DFT results

| crystal | symmetry | case | theory | remark | result | measured |
|---|---|---|---|---|---|---|
| Na2CaP4O12 | P4/nbm | - | PBEsol, at the excited state's structure | - | depth of the Ce³⁺ 5d level below the conduction band minimum 0.90 eV | - |
| NbSeS2 | P2_1/m | - | optB86b-vdW | - | volume 19.1 Å^3/atom | - |
| Pd on Pd(100) at −2% strain, at 560 K and 5 ML/s | - | - | VASP (PBE) | - | adatom diffusion barrier on a flat terrace 0.698 eV; log₁₀ of the island density N in cm⁻² 12.30; uncovered fraction of the seed surface after depositing 1 ML 20.9 %; fraction of atoms exchanged into the seed layer 0.0 % | - |
| 15-micron 4H-GaN layer with 2E15/cm³ doping | - | - | VASP (mBJ) | - | breakdown voltage 3370 V; E(αn = 10⁴ cm⁻¹) 4.24 MV/cm | - |
| copper(II) selenide (CuSe) | P-6m2 | - | DFT-r2SCAN | - | ΔHf -0.18 eV/atom | CuSe (P63/mmc): formation enthalpy = -39.5 kJ/mol, or -0.205 eV/atom (298 K) |
| Ac2Rh5B4 | Fmmm | (010) surface plane | DFT-r2SCAN | - | surface energy γ 1.55 J m-2 | - |
| C15 LaRu2 | Fd-3m | - | DFT (LDA) | - | volume 17.9 Å^3/atom | volume = 19.05 Å³/atom (diffraction) |
| CdI2-type iridium ditelluride | - | - | DFT-r2SCAN | - | ΔHf -0.31 eV/atom | - |
| AlHF2 | P-1 | - | r2SCAN+rVV10 | - | density 2.78 g/cm3; energy relative to competing phases 31 meV per atom; crystal binding energy relative to isolated atoms 4.56 eV/atom | - |
| PrCoSi3 | I4mm | (100) surface plane | learned potential, on a structure that it relaxed and DFT didn't | - | CH3 adsorption energy E_ads by machine-learned force field (MLFF-optimised geometry, not re-optimised with DFT) 0.17 eV | - |
| HgSb2O6 | P-31m | - | DFT-r2SCAN | - | density 7.50 g/cm3; energy relative to competing phases -11 meV per atom; crystal binding energy relative to isolated atoms 3.79 eV/atom | - |
| BP (dopant: Be, doping density: 10^17.3/cm³, growth: 850 °C at anion share 0.6) | - | - | HSE (25% exact exchange, 33% in cubic BN) defect energies in mass action | an upper limit | log₁₀(compensating charge density/cm⁻³) 12 | - |